Calculated properties

AlB2-type YB2 (P6/mmm, No. 191) by PBE+D3 → formation energy -0.64 eV per atom
Co2FeSi (Fm-3m) by r²SCAN+D3 → formation energy -0.45 eV per atom; vs measured: formation enthalpy -154 kJ/mol (powder, 298 K, high-temperature direct synthesis calorimetry)
alpha-Li3N by rev-vdW-DF2 → formation energy -0.47 eV per atom; vs measured: formation enthalpy -164.8 kJ/mol, or -0.427 eV/atom (hexagonal, 298 K)
Pt2Al3 (P-3m1) by LAK → formation energy -1.04 eV per atom; vs measured: formation enthalpy -475 kJ/mol (quoted from the de Boer and Pretorius compilations)
1T-SnSe2 by r²SCAN, corrected for spin-orbit coupling → formation energy -0.42 eV per atom; vs measured: formation enthalpy -121.34 kJ/mol
Tl3TaS4 (I-43m, No. 217) by rVV10 → formation energy -0.73 eV per atom
YAuGe (P63mc) by optB86b-vdW → formation energy -0.89 eV per atom
pyrophanite (MnTiO3) (R-3, No. 148) by revPBE → formation energy -2.29 eV per atom; vs measured: formation enthalpy -1350.7 kJ/mol (pyrophanite, 298 K)
orthorhombic AgNbO3 (Pbcm, No. 57) by rev-vdW-DF2 → formation energy -1.99 eV per atom
KOH (P21/c) by PET-OMATPES (a learned potential that was trained on r²SCAN), at its own relaxed structure and not DFT's → formation energy -1.46 eV per atom; vs measured: KOH (P21/m): formation enthalpy -424.7 kJ/mol, or -1.467 eV/atom (298 K)
L12 YPt3 (Pm-3m, No. 221) by HSE06, corrected for spin-orbit coupling → formation energy -1.06 eV per atom; vs measured: formation enthalpy -347.6 kJ/mol (direct synthesis calorimetry)
BaEu2ZnO5 (Pnma) by revPBE+D3 → formation energy -2.51 eV per atom
LiAlO2 (P4_12_12, No. 92) by optB88-vdW → formation energy -3.01 eV per atom; vs measured: formation enthalpy -1190 kJ/mol (298 K, Kubaschewski's thermochemical tables)
pyrite-type OsTe2 by hybrid DFT (HSE06) → formation energy -0.26 eV per atom
Li2B4O7 (I41cd) by hybrid DFT (HSE06) → formation energy -2.53 eV per atom; vs measured: formation enthalpy -3374.4 kJ/mol (tetragonal, 298 K)
RbPSe6 (Pca2_1, No. 29) by DFT (PBEsol) → formation energy -0.34 eV per atom